{"formula": "TaMoSe4", "sg": "P-6m2", "case": "Fe_Ta defect, 1 in 4", "xc": "rev-vdW-DF2", "remark": "doubtful", "a [Å]": 3.344, "length of lattice vector c [Å]": 12.89, "average distance from the dopant site to its 6 nearest neighbors [Å]": 2.471, "ΔV_atom/V_atom [%]": -2.261}
{"formula": "NiFe", "sg": "Pmmn", "case": "(1 0 0) slab, 5.0 Å film", "xc": "DFT-PBEsol", "electronic density of states near the Fermi level (within about 0.2 eV) [states/eV per atom]": 1.231, "electron spin polarization in an energy window around E_F [%]": -69.58, "largest on-site spin moment [Bohr magnetons]": 2.953}
{"formula": "BAlSb2", "sg": "R3m", "xc": "WC", "electronic density of states near the Fermi level (within about 0.4 eV) [states/eV per atom]": 0.072}
{"formula": "CrNb2CN2", "sg": "Imm2", "xc": "DFT-r2SCAN", "a [Å]": 3.087, "b lattice parameter [Å]": 4.358, "length of lattice vector c [Å]": 9.250, "density ρ [g/cm3]": 7.415, "mean nearest-neighbor separation [Å]": 2.147, "closest atom–atom distance [Å]": 2.082}
{"formula": "TiTaGe2Si2", "sg": "C2", "xc": "DFT-PBEsol", "closest atom–atom distance [Å]": 2.554}
{"formula": "zinc blende HfC", "sg": "F-43m", "xc": "DFT-PBEsol", "arithmetic mean of the Voigt and Reuss shear moduli [GPa]": 20.83, "Young's modulus (Voigt–Reuss–Hill average) [GPa]": 59.99, "single-crystal elastic constant C11 [GPa]": 171.4, "single-crystal elastic constant C12 [GPa]": 164.2, "single-crystal elastic constant C44 [GPa]": 53.33, "measured": "HfC (Fm-3m): shear modulus = 186 GPa (average shear modulus), Young's modulus = 410 GPa (reference value at or below room temperature)"}
{"formula": "Mn2IrAu", "sg": "P4/mmm", "case": "(110) surface, 4.0 Å film", "xc": "DFT-PBEsol", "remark": "not the ground state", "specific surface energy [J m-2]": 2.00}
{"formula": "SiMoN2", "sg": "P3m1", "case": "neutral Mo interstitial, 36-atom cell, from the pure elements", "xc": "DFT-PBE", "ΔE_f [eV]": 5.64}
{"formula": "PdNiGaAl", "sg": "P4mm", "case": "(110) surface, 4.2 Å film", "xc": "DFT-PBEsol", "mean nearest-neighbor separation [Å]": 2.470, "slab thickness between the outermost nuclei [Å]": 2.274, "closest atom–atom distance [Å]": 2.418}
{"formula": "BN", "case": "C_N defect in a sheet, 6.25% C", "xc": "DFT-PBE", "total spin magnetic moment of the cell [Bohr magnetons]": 1, "largest on-site spin moment [Bohr magnetons]": 0.284}
{"formula": "InAl3As4", "sg": "Cm", "case": "(0 1 0) slab, 6.1 Å film", "xc": "DFT (LDA)", "ionization potential (IP) [eV]": 5.36}
{"formula": "willemite-II Si3N4", "case": "C_N defect, 1 in 16", "xc": "r²SCANh", "calculated E_LUMO − E_HOMO [eV]": 2.483, "total spin magnetic moment of the cell [Bohr magnetons]": 1, "largest on-site spin moment [Bohr magnetons]": 0.392}
{"formula": "IrCoSi2", "sg": "P21", "xc": "SevenNet-l3i5 (machine-learned potential)", "arithmetic mean of the Voigt and Reuss shear moduli [GPa]": 54.16, "Young's modulus (Voigt–Reuss–Hill average) [GPa]": 150.8, "isotropic Poisson ratio (VRH)": 0.393, "v_L (polycrystal) [km/s]": 5.441, "isotropic aggregate V_S [km/s]": 2.288, "θ_D from elastic constants [K]": 333.4}
{"formula": "Ge7Si5", "sg": "P3m1", "case": "neutral V_Ge defect (site 4 of 7), 48-atom cell, Ge-rich", "xc": "WC", "remark": "doubtful: it includes the strain energy of another functional's geometry", "ΔE_f [eV]": 2.18}
{"formula": "argutite (GeO2)", "case": "(1 0 0) slab, 8.9 Å film", "xc": "DFT-PBEsol", "mean nearest-neighbor separation [Å]": 1.863, "slab thickness between the outermost nuclei [Å]": 8.625, "closest atom–atom distance [Å]": 1.833}
{"formula": "GaAlN2", "sg": "P3m1", "case": "(11-20) surface, 7.9 Å film", "xc": "DFT-PBE", "electron affinity χ [eV]": 3.49}
{"formula": "TeI", "case": "Se substituting for I (2-fold site) in a sheet, 1 in 16", "xc": "PBEsol+D3", "remark": "doubtful: it includes the strain energy of another functional's geometry", "ΔE_sub [eV]": 1.20}
{"formula": "InAuNiSn", "sg": "P3m1", "case": "(11-20) surface, 6.3 Å film", "xc": "vdW-DF2", "remark": "doubtful: it includes the strain energy of another functional's geometry", "specific surface energy [J m-2]": 0.62}
{"formula": "Ba2S3", "sg": "I41md", "case": "(1 1 0) slab, 4.3 Å film", "xc": "DFT-PBE", "specific surface energy [J m-2]": 0.29}
{"formula": "Cr2PAs", "sg": "Pmn21", "case": "(1 0 0) slab, 9.3 Å film", "xc": "DFT-PBEsol", "remark": "doubtful", "E_vac − E_F [eV]": 4.53}
{"formula": "NbVO5", "sg": "Cm", "case": "(010) surface, 7.4 Å film", "xc": "DFT (LDA)", "calculated band-gap energy [eV]": 1.84}
{"formula": "WMoO6", "sg": "Pmn21", "case": "nanosheet, 1 layer", "xc": "HSE06@PBE", "remark": "doubtful", "ionization potential (IP) [eV]": 9.30}
{"formula": "Si5GeN8", "sg": "I-4", "xc": "DFT-PBEsol", "ε_s": 9.8}
{"formula": "TaNbV2O10", "sg": "Pm", "xc": "DFT-r2SCAN", "average bond length from Ta to its 5 closest atoms [Å]": 1.935, "average bond length from V to its 5 closest atoms [Å]": 1.809}
{"formula": "antifluorite K2PtCl6", "sg": "Fm-3m", "case": "(111) surface, 17.3 Å film", "xc": "HSE06@PBE", "electron affinity χ [eV]": 4.55}
{"formula": "Na3LiC2O6", "sg": "Cm", "xc": "DFT-PBE", "remark": "doubtful: the cell and its end members may not have kept one structure", "energy of mixing ΔE_mix (reference states: Na2CO3 and Li2CO3, both in space group C2/m) [meV per atom]": 19.92}
{"formula": "C54 TiSi2", "sg": "Fddd", "xc": "AM05", "remark": "doubtful: it includes the strain energy of another functional's geometry", "ΔH_f [eV per atom]": -0.72, "measured": "formation enthalpy = -171 kJ/mol (solute-solvent drop calorimetry)"}
{"formula": "CuPt-ordered Ga2AsSb", "case": "(11-20) slab, 8.3 Å film", "xc": "r²SCAN+D3(BJ)", "remark": "doubtful: it includes the strain energy of another functional's geometry", "specific surface energy [J m-2]": 0.70}
{"formula": "Si3Ge3N8", "sg": "R3", "xc": "DFT (LDA)", "calculated largest spacing between adjacent energy levels near the Fermi level [eV]": 3.109, "calculated E_LUMO − E_HOMO [eV]": 3.109}
{"formula": "AlB2-type HfB2", "sg": "P6/mmm", "xc": "DFT-r2SCAN", "a [Å]": 3.134, "length of lattice vector c [Å]": 3.478, "measured": "a = 3.141, c = 3.47 Å (ZrB2 type, hexagonal, X-ray diffraction)"}
{"formula": "orthorhombic MgSiN2", "sg": "Pna21", "case": "(0 1 0) slab, 6.5 Å film", "xc": "DFT-HSE06", "ionization potential (IP) [eV]": 6.25}
{"formula": "RuNi", "case": "(100) slab, about 8 Å thick ({111} on the underlying cubic axes)", "xc": "DFT (LDA)", "E_vac − E_F [eV]": 5.36}